crystal	symmetry	system	observed	method	remark	result
A15 V<sub>3</sub>Ir	-	[001] axis strained by +3%, remaining dimensions unchanged	-	SevenNet-0 (machine-learned potential)	without LO-TO splitting	ω<sub>max</sub>(Γ) 187 cm-1
L12 Fe<sub>3</sub>Pt	Pm-3m, cubic	-1.5% biaxial strain parallel to (111)	unstrained Fe3Pt (Pm-3m): volume 14.49 Å³/atom (diffraction)	DFT (PBEsol)	-	volume 12.1 Å³ per atom
Mg<sub>5</sub>ZnO<sub>6</sub>	R32, rhombohedral	+0.5% biaxial strain parallel to (0001)	-	DFT (r2SCAN)	-	lattice thermal conductivity (κ<sub>xx</sub> + κ<sub>yy</sub> + κ<sub>zz</sub>)/3 at 300 K 27.16 W m-1 K-1; lattice thermal conductivity perpendicular to the c axis at 300 K 21.03 W m-1 K-1; phonon thermal conductivity along the c-axis at 300 K 39.42 W m-1 K-1; directionally averaged lattice thermal conductivity at 300 K without isotope scattering 28.05 W m-1 K-1
Be3Zn3S5Se	P3m1	-	-	B1WC	-	theoretical smallest direct gap 3.280 eV
LaSeF	Cmcm, orthorhombic	-	-	PET-MAD-S 1.6 (machine-learned potential)	-	volume 26.8 Å³ per atom
Na<sub>2</sub>InSbIBr<sub>5</sub>	P1, triclinic	-	-	MACE-MPA-0 (machine-learned potential)	-	volume 36.5 Å³ per atom
HgSnSe<sub>2</sub>	P4/mmm, tetragonal	-	-	hybrid DFT (HSE06)	-	Debye temperature Θ<sub>D</sub> from the average sound velocity 197.5 K
RbCdIrBr<sub>4</sub>Cl<sub>2</sub>	C2, monoclinic	+1.2% biaxial strain parallel to (100)	-	optB88-vdW	-	volume 32.9 Å³ per atom
SrO2	Immm	+2% uniaxial strain along [100]	-	DFT (PBEsol)	-	wavenumber of the lowest-lying optical phonon at the Brillouin zone centre (negative if imaginary) 172.8 cm-1
HfWTi<sub>2</sub>Si<sub>4</sub>	Pmm2, orthorhombic	-	-	MS-PBEl	doubtful: it includes the strain energy of another functional's geometry	E<sub>f</sub> -0.29 eV/atom
HgHfCl<sub>6</sub>	R-3, rhombohedral	-	-	DFT (PBEsol)	-	unit cell dimension a 6.322 Å; unit-cell parameter c 17.34 Å; density 4.912 g/cm³; average nearest-neighbor distance 2.472 Å
NbRu7	Fmm2	-	-	GFN1-xTB (tight binding)	-	volume 14.3 Å³ per atom
LaZrNbO6	P312	-	-	r²SCAN+D3(BJ)-ATM	-	volume 14.3 Å³ per atom
Ti<sub>2</sub>PtIn	P4/mmm, tetragonal	-	-	WC	-	mean density of states in a window of roughly ±0.2 eV centred on E<sub>F</sub> 1.108 states/eV per atom; Fermi velocity averaged over the Fermi surface 3.444 10⁵ m/s
Ca<sub>3</sub>SiO	Imma, orthorhombic	-	Ca3SiO (Pnma): volume 20.98 Å³/atom (diffraction)	DFT (r2SCAN)	-	volume 20.9 Å³ per atom
ZnSnF<sub>6</sub>	R-3, rhombohedral	-3% biaxial strain parallel to (0001)	-	DFT (PBEsol)	-	static relative permittivity 6.5
MgNi<sub>2</sub>In	P6<sub>3</sub>/mmc, hexagonal	-	-	MS-PBEl	-	volume 15.1 Å³ per atom
Co<sub>3</sub>GaAl<sub>2</sub>	P4/mmm, tetragonal	-	-	DFT (PBEsol)	-	wavenumber of the lowest-lying optical phonon at the Brillouin zone centre (negative if imaginary) 152.6 cm-1
Pb<sub>3</sub>CdSn<sub>2</sub>Te<sub>6</sub>	Amm2, orthorhombic	-	-	DFT (r2SCAN)	-	volume 33.1 Å³ per atom
CuC2N2Se2	P-1	-	-	r²SCAN+D3(BJ)	-	volume 18.5 Å³ per atom
LiGaSn2O6	R3	-	-	SevenNet-0+D3(BJ) (machine-learned potential)	-	E<sub>f</sub> -1.89 eV/atom
Ga<sub>3</sub>Sb<sub>3</sub>Te<sub>4</sub>Se<sub>2</sub>	P-1, triclinic	-	-	N12	-	volume 27.2 Å³ per atom
NaAg<sub>2</sub>Cl<sub>3</sub>	I4/mmm, tetragonal	-	-	hybrid DFT (HSE06)	-	theoretical smallest direct gap 4.378 eV; hole effective mass (harmonic mean over directions) 0.730 m_0; G<sub>Hill</sub> 10.79 GPa; Young's modulus E in the Hill approximation 29.41 GPa; elastic stiffness constant C<sub>11</sub> 48.76 GPa; elastic stiffness constant C<sub>12</sub> 29.67 GPa
CuAgSn	P4/nmm, tetragonal	using the CuInSn cell parameters	-	WC	-	mean density of states in a window of roughly ±0.2 eV centred on E<sub>F</sub> 0.437 states/eV per atom
Mo<sub>3</sub>Co<sub>2</sub>Ni	P-6m2, hexagonal	using the Mo<sub>3</sub>Ru<sub>2</sub>Ni cell parameters	-	vdW-DF-cx	-	theoretical energy gap 0.00 eV
Y<sub>2</sub>S<sub>3</sub>	C2/c, monoclinic	-	Y2S3 (P21/m): volume 23.57 Å³/atom (293 K, diffraction)	PET-OMat-S (machine-learned potential)	-	volume 25.9 Å³ per atom
Ti2GaN	P63/mmc	-	-	DFT (r2SCAN)	-	mean density of states in a window of roughly ±0.2 eV centred on E<sub>F</sub> 0.400 states/eV per atom
BaSb<sub>2</sub>B<sub>2</sub>O<sub>7</sub>	R32, rhombohedral	-	-	DFT (r2SCAN)	-	electron band mass 0.66 m_0
Ta<sub>2</sub>Ti<sub>2</sub>MoP<sub>5</sub>	P-6m2, hexagonal	-	-	DFT (PBEsol)	-	mean density of states in a window of roughly ±0.2 eV centred on E<sub>F</sub> 0.672 states/eV per atom; spin polarization ratio near the Fermi energy -20.60 %; G<sub>Hill</sub> 109.7 GPa; Young's modulus E in the Hill approximation 274.5 GPa; elastic stiffness constant C<sub>11</sub> 260.1 GPa; elastic stiffness constant C<sub>12</sub> 105.4 GPa
BiGaO<sub>2</sub>S	P4mm, tetragonal	-	-	MACE-MPA-0 (machine-learned potential)	-	wavenumber of the lowest-lying optical phonon at the Brillouin zone centre (negative if imaginary) 98.42 cm-1
Mg<sub>2</sub>LiInSe<sub>4</sub>	Cm, monoclinic	-	-	PET-MAD-S 1.6 (machine-learned potential)	-	volume 26.3 Å³ per atom
Ca<sub>2</sub>Cu<sub>3</sub>Sb	R-3m, rhombohedral	using the Ca<sub>2</sub>Pd<sub>3</sub>Sb cell parameters	-	DFT (r2SCAN)	doubtful	room-temperature resistivity 62.7 micro-ohm cm